Task: estimate the r²SCAN result for Mo2C in P-31m.
Answer: atomic volume 12.4 A^3/atom

Q: What does r²SCAN give for Pd5Sc4Sr in P4/mmm?
A: The atomic volume is 19.2 A^3/atom.

Q: What does r2SCAN+rVV10 give for Bi in I41/amd?
A: The atomic volume is 32.7 A^3/atom.
Experiment gives Bi (R-3m) a volume of 35.38 Å³/atom (diffraction).

Task: estimate the r²SCAN result for MgSiO3 in C2/m.
Answer: atomic volume 9.9 A^3/atom
As measured, MgSiO3 (Pbca) has a volume of 10.39 Å³/atom (diffraction).

Task: estimate the r²SCAN result for IrZr4Si4 in C2/m.
Answer: atomic volume 17.1 A^3/atom

Q: What does r2SCAN+rVV10 give for CoGaSn2Sb3 in Cm?
A: The atomic volume is 25.2 A^3/atom.

Task: estimate the r²SCAN result for NbFeC2 in R-3m.
Answer: atomic volume 9.6 A^3/atom

Q: What does r²SCAN give for Ta3TiN6 in Cm?
A: The atomic volume is 12.2 A^3/atom.